First-principles data

| Formula | Space group | Case | Theory | Remark | Result | lab value |
|---|---|---|---|---|---|---|
| beta-tungsten monoboride | - | - | PBEsol | - | lattice parameter a 3.153 Å; cell length b 8.452 Å; c-axis length 3.082 Å; ρ 15.74 g/cc; mean nearest-neighbour (NN) spacing 2.086 Å | a = 3.135, b = 8.454, c = 3.066 Å (on the paper's own axes), density 15.73 g/cm³ (orthorhombic high-temperature form) |
| AlBAs2 | P-6m2, no. 187 | - | LAK | - | density of states within about 0.4 eV of the Fermi energy 0.348 states/eV per atom | - |
| cobalt difluoride | P42/mnm, no. 136 | - | HSE03 | - | total magnetic moment per atom 1.00 Bohr magnetons per atom | - |
| CaZn3O4 | I-42m, no. 121 | under uniaxial strain of +1% in the [100] direction | PBEsol | - | hole effective mass m_h* harmonically averaged over directions 1.040 m0; E(ε) − E(0) 0.179 meV atom⁻¹; axial stress under uniaxial loading (tensile positive) 0.495 GPa | - |
| HfZrSn2Te8 | - | sheet, +0.75% biaxial strain in its plane | PBEsol | - | density of states within about 0.2 eV of the Fermi energy 0.373 states/eV per atom; E(ε) − E(0) 0.769 meV atom⁻¹; mean normal membrane stress (tension positive) 0.429 N/m | - |
| Al2AsSb | C222, no. 21 | - | PET-OMat-S (machine-learned potential) | - | V/N 26.7 Å³/atom | - |
| monoclinic InSe | C2/m | +1.5% biaxial strain in the (010) plane | PBE+D3 | doubtful: it relaxed to a cell whose proportions differ from the given one's by over 8%; without LO-TO splitting | highest Γ-point phonon frequency 211 1/cm | unstrained InSe (γ (3R), R3m): highest zone-centre phonon 225 cm⁻¹ (single crystal, A1 nonpolar mode, Raman scattering) |
| MnOTe | Imm2, no. 44 | +1% equibiaxial strain in (001) | PBEsol | - | density of states within about 0.4 eV of the Fermi energy 0.458 states/eV per atom; maximum local spin moment 2.863 μ_B; E(ε) − E(0) 0.797 meV atom⁻¹; average in-plane stress (tensile positive) 0.749 GPa | - |
| SiGe | I-4m2, no. 119 | cell parameters taken from SiSn | PBEsol | - | density of states within about 0.2 eV of the Fermi energy 0.461 states/eV per atom; average v_F 11.66 10⁵ m/s | - |
| HfTiSe4 | Pm | - | PBE | - | ρ 6.733 g/cc; mean nearest-neighbour (NN) spacing 2.629 Å | - |
| VAlO3 | R32, no. 155 | - | HSE06 | - | total magnetic moment per atom 0.40 Bohr magnetons per atom | - |
| Hf2P3I3 | Pm, no. 6 | (001) biaxial strain, ε_∥ = +1.6%, ε_⊥ = 0 | PBE | - | density of states within about 0.2 eV of the Fermi energy 0.191 states/eV per atom | - |
| HfCo2Si | P4/mmm | -1% uniaxial strain along [110] | CHGNet 0.3.0 (machine-learned potential) | doubtful: it relaxed to a cell whose proportions differ from the given one's by over 8% | E(ε) − E(0) 0.500 meV atom⁻¹; axial stress under uniaxial loading (tensile positive) -1.182 GPa | - |
| Ni2TeCS2 | P21, no. 4 | +1% equibiaxial strain in (001) | LDA | - | density of states within about 0.4 eV of the Fermi energy 0.562 states/eV per atom | - |
| GaAlO3 | R3m, no. 160 | under uniaxial strain of -1% in the [1-100] direction | PBE+D3(BJ) | - | avg. transverse strain ε_T 0.520 % | - |
| TaWSe4 | - | 2D sheet | RPBE | - | density of states within about 0.2 eV of the Fermi energy 0.527 states/eV per atom | - |
| MgCd | Pm-3m, no. 221 | - | MACE-MPA-0 (machine-learned potential) | without LO-TO splitting | highest Γ-point phonon frequency 161 1/cm | - |
| PrFe4As12 | Im-3, no. 204 | - | PBE | - | heat of formation -0.38 eV atom⁻¹ | - |
| rubidium hydroxide | Cmcm, no. 63 | - | r2SCAN | - | CBM effective mass 0.45 m0 | - |
| Bi2Sr2MgCu2O8 | I4/mmm, no. 139 | pressurized to 1.5 GPa | PBE+D3(BJ) | - | ΔV/V_0 -1.617 % | - |
| GdAsO3 | P21/c, no. 14 | - | PBE+U | - | total magnetic moment per atom 1.40 Bohr magnetons per atom | - |
| CsCuI3 | P63/mmc, no. 194 | - | PET-OMat-S (machine-learned potential) | - | V/N 38.8 Å³/atom | - |
| CdZnSn2O6 | R3, no. 146 | - | RPBE | - | computed min. direct gap 1.529 eV | - |
| wurtzite beryllium telluride | - | -0.75% equibiaxial strain in (0001) | PET-MAD-S 1.6 (machine-learned potential) | - | E(ε) − E(0) 1.081 meV atom⁻¹; average in-plane stress (tensile positive) -1.031 GPa | - |
| K2HgAs | P63/mmc, no. 194 | -1% equibiaxial strain in (10-10) | PBEsol | - | V/N 30.3 Å³/atom | - |
| HfO2 | P42/nmc | - | WC | - | lowest zone-centre optic mode frequency (negative when imaginary) 89.14 1/cm | - |
| WMoSe2Te2 | P3m1, no. 156 | pressurized to 4.5 GPa | PBE+D3(BJ) | - | computed min. direct gap 1.216 eV | - |
| TaReS2Te2 | P3m1 | - | LDA+SOC | - | computed band-gap energy 0.00 eV | - |
| YGa2 | P6/mmm, no. 191 | under uniaxial strain of -3% in the [0001] direction | r2SCAN | doubtful: two programs disagree under PBEsol | lattice parameter a 4.188 Å; shortest Ga–neighbor distance in the first coordination shell 2.418 Å; maximum first-shell Ga–neighbour separation r_max 2.418 Å; avg. transverse strain ε_T 0.391 % | unstrained YGa2 (P6/mmm): a = 4.197, c = 4.094 Å (polycrystal, powder X-ray diffraction) |
| In3Al5P8 | P3m1, no. 156 | - | PET-MAD-S 1.6 (machine-learned potential) | without LO-TO splitting | highest Γ-point phonon frequency 467 1/cm | - |
| alpha-quartz germanium oxide | - | under uniaxial strain of -1.5% in the [1-100] direction | WC | - | CBM effective mass 0.40 m0 | - |
| Sb2S3 | R-3m | - | HSE06@PBE | - | computed min. direct gap 0.555 eV | Sb2S3 (Pnma): smallest direct gap 1.72 eV (single crystal, optical absorption) |